DFT results

| compound | symmetry | system | method | remark | maximum zone-center phonon frequency (no LO-TO splitting) [cm-1] | lab value |
|---|---|---|---|---|---|---|
| cubic CaTi2GeO6 | Fm-3m, cubic | at 6 GPa | CHGNet 0.3.0 (machine-learned potential) | without LO-TO splitting | 901 | - |
| 4H-Ge | - | +3.38% shear strain between [1-100] and [0001] | PET-OMat-S (machine-learned potential) | without LO-TO splitting | 278 | unstrained Ge (Fd-3m): highest zone-centre phonon = 301 cm⁻¹ (Raman spectroscopy) |
| orthorhombic Mg2ZnGe | Cmcm, orthorhombic | - | SevenNet-0 (machine-learned potential) | doubtful: it relaxed to a cell whose proportions differ from the given one's by over 8%; without LO-TO splitting | 231 | - |
| rhombohedral Hf2Ti2VN5 | R-3m, rhombohedral | - | PET-OMAD-S (machine-learned potential) | without LO-TO splitting | 606 | - |
| tetragonal Ba2ZrSnO6 | P4/mmm, tetragonal | - | rigid-ion Morse (force field) | without LO-TO splitting | 839 | - |
| hexagonal Pd4GeSi | P-6m2, hexagonal | - | PET-OMat-S (machine-learned potential) | without LO-TO splitting | 288 | - |
| YInB2N4 | Cm | - | PET-OMat-S (machine-learned potential) | without LO-TO splitting | 1256 | - |
| Sb2Te3 | R-3m | -3% biaxial strain in the (0001) plane | PBE+D3(BJ) | without LO-TO splitting | 176 | unstrained Sb2Te3 (rhombohedral, R-3m): highest zone-centre phonon = 165 cm⁻¹ (Raman spectroscopy) |
| zinc-blende CdS | F-43m, cubic | - | PW91 | without LO-TO splitting | 234 | CdS (F-43m): highest zone-centre phonon = 246 cm⁻¹ (film, 4.1 nm, 100 K, in situ resonant Raman) |
| K3SbO3 | I-43m | - | SevenNet-l3i5 (machine-learned potential) | without LO-TO splitting | 615 | - |
| triclinic Si2GeN4 | P1, triclinic | +0.5% uniaxial strain along [010] | DFT-r2SCAN | without LO-TO splitting | 1022 | - |
| rhombohedral InGaNSb | R3m, rhombohedral | - | MACE-MPA-0 (machine-learned potential) | without LO-TO splitting | 465 | - |
| monoclinic Zr4Si3Ge | P2/m, monoclinic | - | PET-MAD-S 1.6 (machine-learned potential) | without LO-TO splitting | 342 | - |
| tetragonal Pt2Si | I4/mmm, tetragonal | +2.4% biaxial strain in the (110) plane | vdW-DF | doubtful: the differences between the cells may be largely numerical noise or rounding; without LO-TO splitting | 276 | - |
| rhombohedral LiInTe2 | R3m, rhombohedral | - | DFT-PBE | without LO-TO splitting | 361 | - |
| Al3P2Sb | P3m1 | - | DFT-PBE | without LO-TO splitting | 424 | - |
| monoclinic GeSi3 | P2/m, monoclinic | +1.6% biaxial strain in the (001) plane | GFN1-xTB (tight binding) | without LO-TO splitting | 431 | Si0.75Ge0.25 (diamond-type random alloy, Fd-3m): highest zone-centre phonon = 502 cm⁻¹ (film, 300 K, Raman scattering) |
| Ga3Al2NAs4 | R3m | - | GFN1-xTB (tight binding) | without LO-TO splitting | 430 | - |
| cubic Cs2HfI6 | Fm-3m, cubic | +1% biaxial strain in the (110) plane | DFT-PBEsol | without LO-TO splitting | 152 | - |
| rhombohedral HfZr4Se10 | R-3m, rhombohedral | - | MACE-MPA-0 (machine-learned potential) | without LO-TO splitting | 158 | - |
| CuAu-ordered InGaSb2 | - | - | CHGNet 0.3.0 (machine-learned potential) | without LO-TO splitting | 135 | - |
| RbInS2 | I4/mcm | - | DFT-r2SCAN | without LO-TO splitting | 337 | - |
| monoclinic MgCuZn2O4 | Pm, monoclinic | - | MACE-MPA-0 (machine-learned potential) | without LO-TO splitting | 508 | - |
| orthorhombic GaAlPSb | Pmm2, orthorhombic | - | PET-OMat-S (machine-learned potential) | without LO-TO splitting | 381 | - |